[DFT (r2SCAN)] Ge3N4 (space group P31c, no. 159), +2.4% biaxial strain in the (11-20) plane (remark: without LO-TO splitting): top zone-centre optical mode = 868 cm^-1 [observed: unstrained Ge3N4 (Fd-3m): highest zone-centre phonon = 856 cm⁻¹ (powder, Raman spectroscopy)]